{"compound": "C6MoNbW4", "space_group": "Cm", "method": "PBE", "remark": "doubtful: it includes the strain energy of another functional's geometry", "formation energy [eV/atom]": -0.2}
{"compound": "cubic strontium fluoride", "system": "sulfur substitutional on fluorine, 1 in 16", "method": "PBEsol", "cell spin magnetic moment [Bohr magnetons]": 1, "largest atomic spin magnetic moment [Bohr magnetons]": 0.420}
{"compound": "As2MoNb (10-10) surface", "space_group": "P-3m1", "system": "8.6 Å film", "method": "RPBE", "remark": "doubtful: it includes the strain energy of another functional's geometry", "surface formation energy [J/m²]": 1.2}
{"compound": "ordered Mg0.25Zn0.75S (11-20) surface", "space_group": "P3m1", "system": "7.7 Å film", "method": "PBEsol", "calculated smallest direct gap [eV]": 2.820, "experiment": "Mg0.25Zn0.75S (alloy, P63mc): band gap = 3.95 eV (film, 300 K, optical transmission)"}
{"compound": "GePbSe4Sn2", "system": "nanosheet", "method": "SCAN", "remark": "doubtful: it includes the strain energy of another functional's geometry", "ΔE_mix vs. isostructural 2D SnGeSe2 and 2D SnPbSe2 [meV per atom]": -0.327}
{"compound": "RuCuAl2", "space_group": "P4/mmm", "system": "(110) surface, 6.4 Å film", "method": "r²SCAN", "DOS within ~0.2 eV of E_F [states/eV per atom]": 0.380}
{"compound": "titanium dioxide (10-11) surface", "space_group": "P3121", "system": "7.8 Å film", "method": "SCAN", "CBM depth below vacuum [eV]": 4.4, "experiment": "TiO2 (phase not stated): electron affinity = 3.9 eV"}
{"compound": "N2ScY", "space_group": "P4/mmm", "system": "neutral missing yttrium atom, 32-atom cell, from the pure elements", "method": "PET-OMat-S (machine-learned potential)", "energy of formation [eV]": 8.7}
{"compound": "In3Pt2Sn", "space_group": "R3m", "system": "silver substitutional on indium (site 1 of 3), 8.33% Ag", "method": "PBE", "remark": "doubtful: the k-mesh, or the interpolation on it, may be too coarse", "DOS within ~0.4 eV of E_F [states/eV per atom]": 0.410}
{"compound": "In2Ga2PAs3", "space_group": "C2", "method": "r²SCAN", "remark": "doubtful: it includes the strain energy of another functional's geometry", "formation energy [eV/atom]": -0.4}
{"compound": "monoclinic aluminum niobate", "method": "PBE", "atomic volume [Å³/atom]": 12}
{"compound": "MnRb2S2", "space_group": "Ibam", "system": "bismuth substitutional on manganese, 1 in 6", "method": "PET-OMat-S+D3(BJ) (machine-learned potential)", "remark": "not the ground state", "ΔE_sub [eV]": 2.0}
{"compound": "NbS2Se2W", "space_group": "P-6m2", "method": "GFN1-xTB (tight binding)", "DOS within ~0.4 eV of E_F [states/eV per atom]": 0.585}
{"compound": "C3Hf4N", "space_group": "Pm-3m", "system": "neutral missing hafnium atom (next to 6 C), 32-atom cell, from the pure elements", "method": "PBEsol", "remark": "doubtful: it includes the strain energy of another functional's geometry", "energy of formation [eV]": 8.7}
{"compound": "GeSeSn2Te2 (11-20) surface", "space_group": "P3m1", "system": "4.3 Å film", "method": "PBE", "mean nearest-neighbour distance [Å]": 2.787, "separation of the film's two opposite outermost atomic planes [Å]": 2.092, "minimum atomic pair distance r_min [Å]": 2.581}
{"compound": "CuIn2O4", "space_group": "Fd-3m", "system": "neutral interstitial oxygen, 28-atom cell", "method": "LDA", "cell spin magnetic moment [Bohr magnetons]": 1.813, "largest atomic spin magnetic moment [Bohr magnetons]": 0.487}
{"compound": "ordered Sn0.5Ge0.5O2", "space_group": "P-421m", "method": "HSE06", "calculated largest spacing between adjacent energy levels near the Fermi level [eV]": 2.842, "calculated E_LUMO − E_HOMO [eV]": 2.842}
{"compound": "ordered CdS0.2Te0.8", "space_group": "Cm", "system": "neutral missing cadmium atom (site 4 of 5), 30-atom cell", "method": "PBE", "remark": "doubtful", "cell spin magnetic moment [Bohr magnetons]": 0.205, "largest atomic spin magnetic moment [Bohr magnetons]": 0.031}
{"compound": "half-Heusler MnPtSb (110) surface", "system": "4.4 Å film", "method": "PBEsol", "electron work function [eV]": 4.3}
{"compound": "SbSeI", "space_group": "Pnma", "method": "r2SCAN+rVV10", "calculated electronic band gap [eV]": 1.6, "experiment": "band gap = 1.7 eV (powder, diffuse reflectance)"}
{"compound": "gallium arsenide", "system": "slab model of the (110) surface, about 10 Å thick, with Sb for the outermost As", "method": "HSE06@PBE", "calculated electronic band gap [eV]": 0.9}
{"compound": "ordered In0.1Ga0.7Al0.2As", "space_group": "Pm", "method": "PBE", "calculated electronic band gap [eV]": 0.2}
{"compound": "C40 niobium disilicide (0001) surface", "space_group": "P6222", "system": "4.4 Å film", "method": "revPBE", "remark": "doubtful: it includes the strain energy of another functional's geometry", "surface formation energy [J/m²]": 2.0}
{"compound": "ordered Mg0.5Zn0.5Se (10-10) surface", "space_group": "P63mc", "system": "3.6 Å film", "method": "LDA", "VBM depth below vacuum [eV]": 6.3}
{"compound": "MoSn2 (0001) surface", "space_group": "P6222", "system": "7.4 Å film", "method": "optB88-vdW", "remark": "doubtful: it includes the strain energy of another functional's geometry", "surface formation energy [J/m²]": 1.2}
{"compound": "orthorhombic palladium diselenide", "system": "neutral copper in an interstitial position, 24-atom cell", "method": "r²SCAN", "DOS within ~0.4 eV of E_F [states/eV per atom]": 0.540}
{"compound": "L12 Au3Li (111) surface", "system": "6.9 Å film", "method": "PBEsol", "remark": "doubtful", "DOS within ~0.2 eV of E_F [states/eV per atom]": 0.391}
{"compound": "AuPdSn8 (100) surface", "space_group": "C222", "system": "6.6 Å film", "method": "PBE", "surface formation energy [J/m²]": 0.4}
{"compound": "Br3F3Sc2", "space_group": "R3", "system": "nanosheet, 2 layers", "method": "PBE0+D3(BJ)", "remark": "doubtful", "CBM depth below vacuum [eV]": 2.0}
{"compound": "ordered Al0.5Ga0.5P0.25As0.5Sb0.25", "space_group": "P2", "method": "r²SCAN", "bulk modulus B [GPa]": 71}
{"compound": "S4Se2Sn2Zr", "space_group": "P3m1", "method": "HSE06@PBE", "calculated largest spacing between adjacent energy levels near the Fermi level [eV]": 1.342, "calculated E_LUMO − E_HOMO [eV]": 1.342}
{"compound": "BaFe2OS2 (100) surface", "space_group": "Pmmn", "system": "7.7 Å film", "method": "PBEsol", "mean nearest-neighbour distance [Å]": 2.073, "separation of the film's two opposite outermost atomic planes [Å]": 5.617, "minimum atomic pair distance r_min [Å]": 1.798}